First-principles data

- GdTiTaO6 (P21/c): HSE06 calculated minimum direct energy gap 4.79 eV
- cubic strontium monoaluminate (Fd$\bar{3}$m, #227): HSE06 calculated minimum direct energy gap 5.45 eV; vs observed: SrAl2O4 (P21): band gap 6.5 eV